Computed values

Calculations on TmCuS2 (Pnma) (at 300 K) with r2SCAN meta-GGA yield a lattice thermal conductivity (a) of 2.0 W/(m K), a lattice thermal conductivity (b) of 2.6 W/(m K) and a lattice thermal conductivity (c) of 1.9 W/(m K). Calculations on germania (GeO2) (Pna21, no. 33) (300 K) with r2SCAN meta-GGA yield a lattice thermal conductivity (a) of 5.9 W/(m K), a lattice thermal conductivity (b) of 7.5 W/(m K) and a lattice thermal conductivity (c) of 7.3 W/(m K). Experimentally, GeO2 (P42/mnm) has a thermal conductivity of 52.9 W/(m K) (film, 1100 nm, along c, 300 K, time-domain thermoreflectance). With r2SCAN+U, we obtain for Cu2CoO3 (Pmmn, no. 59) (600 K) a lattice thermal conductivity (a) of 8.2 W/(m K), a lattice thermal conductivity (b) of 7.4 W/(m K) and a lattice thermal conductivity (c) of 3.9 W/(m K). Calculations on MgAl2Te4 (I-42m, no. 121) (600 K) with r2SCAN+rVV10 yield a lattice thermal conductivity (a) of 4.3 W/(m K), a lattice thermal conductivity (b) of 4.3 W/(m K) and a lattice thermal conductivity (c) of 1.9 W/(m K). With r2SCAN+rVV10, we obtain for AsP3 (Pm, no. 6) (300 K) a lattice thermal conductivity (a) of 7.3 W/(m K), a lattice thermal conductivity (b) of 18 W/(m K) and a lattice thermal conductivity (c) of 4.8 W/(m K). Calculations on TlCuAsO4 (C2/c, no. 15) (600 K) with r2SCAN meta-GGA yield a lattice thermal conductivity of 0.71 W/(m K), an isotopically pure lattice thermal conductivity of 0.71 W/(m K), a lattice thermal conductivity in 100 nm grains of 0.68 W/(m K), a lattice thermal diffusivity of 0.30 mm²/s, an isochoric heat capacity of 2.38 MJ/(m³ K) and a heat capacity weighted anharmonic linewidth percent of frequency of 7.2. With r2SCAN+U, we obtain for Mg14NiVO16 (P4/mmm, no. 123) (300 K) a lattice thermal conductivity (a) of 32 W/(m K), a lattice thermal conductivity (b) of 32 W/(m K) and a lattice thermal conductivity (c) of 35 W/(m K). With r2SCAN+U, we obtain for Mn3TeO6 (R-3) (at 300 K) a lattice thermal conductivity of 3.7 W/(m K), an isotopically pure lattice thermal conductivity of 3.8 W/(m K), a lattice thermal conductivity in 100 nm grains of 2.8 W/(m K), a lattice thermal diffusivity of 1.4 mm²/s, an isochoric heat capacity of 2.67 MJ/(m³ K) and a heat capacity weighted anharmonic linewidth percent of frequency of 3.2. With r2SCAN meta-GGA, we obtain for yttrium scandate (YScO3) (R-3, no. 148) (300 K) a lattice thermal conductivity of 9.7 W/(m K), an isotopically pure lattice thermal conductivity of 9.7 W/(m K), a lattice thermal conductivity in 100 nm grains of 5.5 W/(m K), a lattice thermal diffusivity of 3.9 mm²/s, an isochoric heat capacity of 2.52 MJ/(m³ K) and a heat capacity weighted anharmonic linewidth percent of frequency of 1.7. In the lab, YScO3 (cubic sesquioxide, Ia-3) shows a thermal conductivity of 4.1 W/(m K) (single crystal, undoped). With r2SCAN meta-GGA, we obtain for NbP2S8 (P-4n2) (at 300 K) a lattice thermal conductivity (a) of 2.3 W/(m K), a lattice thermal conductivity (b) of 2.3 W/(m K) and a lattice thermal conductivity (c) of 0.83 W/(m K). With r2SCAN meta-GGA, we obtain for Ca3RuO6 (P21/c, no. 14) (300 K) a lattice thermal conductivity (a) of 3.0 W/(m K), a lattice thermal conductivity (b) of 2.8 W/(m K) and a lattice thermal conductivity (c) of 3.2 W/(m K). With r2SCAN meta-GGA, we obtain for Cu4O3 (I41/amd, no. 141) (600 K) a lattice thermal conductivity (a) of 7.1 W/(m K), a lattice thermal conductivity (b) of 7.1 W/(m K) and a lattice thermal conductivity (c) of 5.7 W/(m K). With r2SCAN+rVV10, we obtain for SbAs2P (Pm, no. 6) (600 K) (remark: metallic, and in good metals electrons carry most of the heat; the lattice part leaves out scattering by electrons, so may be too high) a lattice thermal conductivity (a) of 0.98 W/(m K), a lattice thermal conductivity (b) of 6.1 W/(m K) and a lattice thermal conductivity (c) of 1.8 W/(m K). Calculations on Na8UO6 (R-3, no. 148) (600 K) with r2SCAN+rVV10 yield a lattice thermal conductivity (a) of 2.6 W/(m K), a lattice thermal conductivity (b) of 2.6 W/(m K) and a lattice thermal conductivity (c) of 1.1 W/(m K). With r2SCAN meta-GGA, we obtain for high-pressure δ-vanadium(V) oxide (300 K) a lattice thermal conductivity of 6.9 W/(m K), an isotopically pure lattice thermal conductivity of 6.9 W/(m K), a lattice thermal conductivity in 100 nm grains of 5.4 W/(m K), a lattice thermal diffusivity of 2.4 mm²/s, an isochoric heat capacity of 2.88 MJ/(m³ K) and a heat capacity weighted anharmonic linewidth percent of frequency of 2.2. Experiment gives V2O5 (Pmmn) a thermal conductivity of 4.4 W/(m K) (298 K). With r2SCAN meta-GGA, we obtain for lithium ytterbium tetraphosphate (LiYbP4O12) (C2/c, no. 15) (600 K) a lattice thermal conductivity of 1.4 W/(m K), an isotopically pure lattice thermal conductivity of 1.5 W/(m K), a lattice thermal conductivity in 100 nm grains of 1.3 W/(m K), a lattice thermal diffusivity of 0.50 mm²/s, an isochoric heat capacity of 2.89 MJ/(m³ K) and a heat capacity weighted anharmonic linewidth percent of frequency of 4.2. With r2SCAN+rVV10, we obtain for ordered GaSb0.5P0.5 (P-4m2, no. 115) (600 K) a lattice thermal conductivity of 12 W/(m K), an isotopically pure lattice thermal conductivity of 13 W/(m K), a lattice thermal conductivity in 100 nm grains of 6.1 W/(m K), a lattice thermal diffusivity of 7.3 mm²/s, an isochoric heat capacity of 1.69 MJ/(m³ K) and a heat capacity weighted anharmonic linewidth percent of frequency of 1.7. With r2SCAN+rVV10, we obtain for defect chalcopyrite zinc aluminum telluride (300 K) a lattice thermal conductivity of 6.3 W/(m K), an isotopically pure lattice thermal conductivity of 6.5 W/(m K), a lattice thermal conductivity in 100 nm grains of 3.3 W/(m K), a lattice thermal diffusivity of 4.9 mm²/s, an isochoric heat capacity of 1.28 MJ/(m³ K) and a heat capacity weighted anharmonic linewidth percent of frequency of 0.70. Calculations on ordered Hf0.5Zr0.5C (P4/mmm, no. 123) (600 K) with r2SCAN meta-GGA (remark: metallic, and in good metals electrons carry most of the heat; by r2SCAN, their part is 44 W/(m K) at 300 K; the lattice part leaves out scattering by electrons, so may be too high) yield a lattice thermal conductivity of 18 W/(m K), an isotopically pure lattice thermal conductivity of 20 W/(m K), a lattice thermal conductivity in 100 nm grains of 13 W/(m K), a lattice thermal diffusivity of 6.1 mm²/s, an isochoric heat capacity of 3.00 MJ/(m³ K) and a heat capacity weighted anharmonic linewidth percent of frequency of 1.4. Calculations on rutile nickel(II) fluoride (P42/mnm, no. 136) (600 K) with r2SCAN+U yield a lattice thermal conductivity (a) of 6.5 W/(m K), a lattice thermal conductivity (b) of 6.5 W/(m K) and a lattice thermal conductivity (c) of 11 W/(m K). With r2SCAN meta-GGA, we obtain for EuGa2Si2O8 (P-3) (at 300 K) a lattice thermal conductivity (a) of 2.8 W/(m K), a lattice thermal conductivity (b) of 2.8 W/(m K) and a lattice thermal conductivity (c) of 2.4 W/(m K). Calculations on Mg2Mn(PO4)2 (P21/c, no. 14) (300 K) with r2SCAN+U yield a lattice thermal conductivity (a) of 6.0 W/(m K), a lattice thermal conductivity (b) of 4.5 W/(m K) and a lattice thermal conductivity (c) of 6.1 W/(m K). Calculations on stillwellite-type PrGeBO5 (P31) (at 300 K) with r2SCAN meta-GGA yield a lattice thermal conductivity of 3.6 W/(m K), an isotopically pure lattice thermal conductivity of 3.6 W/(m K), a lattice thermal conductivity in 100 nm grains of 2.7 W/(m K), a lattice thermal diffusivity of 1.6 mm²/s, an isochoric heat capacity of 2.29 MJ/(m³ K) and a heat capacity weighted anharmonic linewidth percent of frequency of 2.0. Calculations on KTbS2 (R-3m, no. 166) (600 K) with r2SCAN+rVV10 yield a lattice thermal conductivity (a) of 2.9 W/(m K), a lattice thermal conductivity (b) of 2.9 W/(m K) and a lattice thermal conductivity (c) of 1.4 W/(m K). Calculations on Tm3Au3Sb4 (I-43d, no. 220) (600 K) with r2SCAN meta-GGA yield a lattice thermal conductivity of 0.63 W/(m K), an isotopically pure lattice thermal conductivity of 0.63 W/(m K), a lattice thermal conductivity in 100 nm grains of 0.50 W/(m K), a lattice thermal diffusivity of 0.36 mm²/s, an isochoric heat capacity of 1.74 MJ/(m³ K) and a heat capacity weighted anharmonic linewidth percent of frequency of 3.9. With r2SCAN+rVV10, we obtain for LaBi3S6 (P21/m, no. 11) (600 K) a lattice thermal conductivity of 0.87 W/(m K), an isotopically pure lattice thermal conductivity of 0.87 W/(m K), a lattice thermal conductivity in 100 nm grains of 0.78 W/(m K), a lattice thermal diffusivity of 0.55 mm²/s, an isochoric heat capacity of 1.57 MJ/(m³ K) and a heat capacity weighted anharmonic linewidth percent of frequency of 7.6. Calculations on Ca6ZrSe8 (Fm-3m) (at 600 K) with r2SCAN+rVV10 yield a lattice thermal conductivity of 2.4 W/(m K), an isotopically pure lattice thermal conductivity of 2.4 W/(m K), a lattice thermal conductivity in 100 nm grains of 1.9 W/(m K), a lattice thermal diffusivity of 1.6 mm²/s, an isochoric heat capacity of 1.52 MJ/(m³ K) and a heat capacity weighted anharmonic linewidth percent of frequency of 2.8. Calculations on CuAlSnS4 (Imma, no. 74) (300 K) with r2SCAN meta-GGA yield a lattice thermal conductivity (a) of 6.3 W/(m K), a lattice thermal conductivity (b) of 6.7 W/(m K) and a lattice thermal conductivity (c) of 5.9 W/(m K). With r2SCAN+rVV10, we obtain for BaP15 (P-1, no. 2) (600 K) (remark: metallic, and in good metals electrons carry most of the heat; the lattice part leaves out scattering by electrons, so may be too high) a lattice thermal conductivity (a) of 1.2 W/(m K), a lattice thermal conductivity (b) of 2.0 W/(m K) and a lattice thermal conductivity (c) of 0.76 W/(m K). With r2SCAN meta-GGA, we obtain for CaRuO4 (I41/amd, no. 141) (300 K) a lattice thermal conductivity of 2.8 W/(m K), an isotopically pure lattice thermal conductivity of 2.8 W/(m K), a lattice thermal conductivity in 100 nm grains of 2.3 W/(m K), a lattice thermal diffusivity of 1.3 mm²/s, an isochoric heat capacity of 2.22 MJ/(m³ K) and a heat capacity weighted anharmonic linewidth percent of frequency of 5.6. With r2SCAN+rVV10, we obtain for CmHCl2 (R3m) (at 300 K) a lattice thermal conductivity of 9.1 W/(m K), an isotopically pure lattice thermal conductivity of 9.1 W/(m K), a lattice thermal conductivity in 100 nm grains of 5.5 W/(m K), a lattice thermal diffusivity of 6.0 mm²/s, an isochoric heat capacity of 1.52 MJ/(m³ K) and a heat capacity weighted anharmonic linewidth percent of frequency of 1.5. Calculations on orthorhombic gadolinium manganite (600 K) with r2SCAN+U yield a lattice thermal conductivity (a) of 2.6 W/(m K), a lattice thermal conductivity (b) of 3.6 W/(m K) and a lattice thermal conductivity (c) of 3.0 W/(m K).